DFT results

Task: estimate the r²SCAN shifted to the HSE06 gap result for CsNaZnH4 [P21/m].
Answer: E_onset (direct absorption, α = 1/μm) 5.22 eV, computed energy difference ΔE (absorption onset minus band gap) 0.20 eV, E_onset (direct absorption, α = 10/μm) 5.39 eV, direct optical absorption coefficient α at λ = 589 nm 0.00 per μm and ideal solar cell efficiency for a 0.5 μm thick absorber with direct absorption only 0.0 %

Task: estimate the r²SCAN+U result for F₆FeTc [P-1, #2].
Answer: average Bader charge of Fe 1.66 e, average Bader charge of Tc 2.45 e and average Bader charge of F -0.68 e

Task: estimate the r2SCAN result for BaCo₄P₄Y [P4/mmm, #123].
Answer: shear modulus G 70.4 GPa, elastic modulus 173 GPa, Poisson's ratio 0.23, D_calc 6.12 g cm⁻³, bulk modulus B 104 GPa and Ranganathan–Ostoja-Starzewski anisotropy index 0.44

Q: What does r2SCAN give for Cu₃Se₃TaTe [R3m, #160]?
A: The bulk elastic modulus is 37 GPa.

Task: estimate the r2SCAN result for Al₂Rh₄ScZn [P4/mmm, #123].
Answer: bare Drude plasma energy 4.00 eV, lowest plasmon excitation energy 17.72 eV, absorptance averaged over the solar spectrum in the opaque limit 47 %, fraction of daylight transmitted by a 10-nm-thick film 24 %, spectral extent of optical hyperbolicity 0.00 eV and average interband contribution to Im(ε) in the 800–2500 nm range 26

Task: estimate the r²SCAN+SOC result for NiPt [Pmmn, #59].
Answer: anisotropy constant K 6.86 MJ/m³, E_MAE 1.1 meV per magnetic atom, anisotropy field B_a 31 T, magnetic hardness parameter √(K/(μ₀M_s²)) 5.22, upper limit of the energy product 63 kJ/m³ and spin part of the magnetisation 0.56 T
In the lab, Ni0.5Pt0.5 (alloy, Fm-3m) shows a saturation moment per atom of 0.22 μB (average moment per atom).

Task: estimate the r²SCAN+U result for BiCr2WO8 [Cmmm].
Answer: mean Bader basin volume V_Bader of Bi 14.4 Å3, mean Bader basin volume V_Bader of Cr 8.0 Å3, mean Bader basin volume V_Bader of W 8.6 Å3 and mean Bader basin volume V_Bader of O 12.3 Å3

Task: estimate the r2SCAN result for Ba₂Pt₃Si₅ [Ibam, #72].
Answer: 5p orbital population per Ba atom (occupied states) 6.0, centroid of the occupied Ba 5p PDOS (E_F = 0) -12.93 eV, 5d orbital population per Pt atom (occupied states) 9.0, centroid of the occupied Pt 5d PDOS (E_F = 0) -3.93 eV, 3p orbital population per Si atom (occupied states) 3.0 and centroid of the occupied Si 3p PDOS (E_F = 0) -3.64 eV

Task: estimate the r²SCAN+U result for Cr₃O₁₄P₄ [P-1, #2].
Answer: convex hull distance ΔE_hull 95 meV/atom and D_calc 3.42 g cm⁻³

Q: What does r2SCAN give for CaF₇TlZr [Cmcm, #63]?
A: The ΔE(VB1–VB2) is 0.00 eV.

Q: What does r2SCAN give for Sc₅Zr₂ [C2/c, #15]?
A: The 3d orbital population per Sc atom (occupied states) is 1.8, the centroid of the occupied Sc 3d PDOS (E_F = 0) is -0.90 eV, the 4d orbital population per Zr atom (occupied states) is 3.3 and the centroid of the occupied Zr 4d PDOS (E_F = 0) is -1.01 eV.

Task: estimate the r2SCAN result for Ca₃YZn₄ [P4/mmm, #123].
Answer: reflectance at a wavelength of 450 nm 54 %, reflectance at a wavelength of 550 nm 47 %, reflectance at a wavelength of 633 nm 52 % and reflectance at a wavelength of 650 nm 54 %

Task: estimate the r2SCAN result for B₂MoO₆ [Ibam, #72].
Answer: mean Bader basin volume V_Bader of Mo 10.4 Å3, mean Bader basin volume V_Bader of B 1.2 Å3 and mean Bader basin volume V_Bader of O 14.6 Å3

Q: What does r2SCAN give for N₅PY₃ [I4/mcm, #140]?
A: The average Bader charge of Y is 2.06 e, the average Bader charge of P is 3.55 e and the average Bader charge of N is -1.95 e.

Q: What does r2SCAN give for Gd4Au2O9 [Pbcn]?
A: The 2p orbital population per O atom (occupied states) is 4.9 and the normalized first moment of the occupied O 2p projected density of states about the VBM is -2.12 eV.

Q: What does r2SCAN give for CdGdRh₄ [F-43m, #216]?
A: The shortest Rh–Rh bond length is 2.61 Å, the shortest Gd–Rh distance is 3.08 Å and the shortest Rh–Cd distance is 3.08 Å.